Computed values

Formula, Space group, Case, Theory, Calculated band gap [eV], lab value
α-ZrNCl, Pmmn, -, r2SCAN+D3(BJ), 2.2, ZrNCl (R-3m): band gap 2.5 eV
rhombohedral Sc2SnSb, R-3m, in the Sc2SnAs lattice, mBEEF, 0.0, -
monoclinic Na2Hf2O5, C2/m, +0.75% [100] uniaxial strain, DD-PBE0, 6.7, -
rhombohedral Sc2ZnSnO6, R3, -1% [0001] uniaxial strain, evGW0@r2SCAN, 5.4, -
CsLi2P, R-3m, -, GW (G0W0 from r2SCAN), 1.8, -
rhombohedral SrPdCu2, R-3m, in the SrAgCu2 lattice, HSE06, 0.0, -
tetragonal LaAu2ZnGa, I-4m2, -, HSE12s, 0.0, -
orthorhombic Ga2Al2N3P, Cmm2, -, HSE06, 0.9, -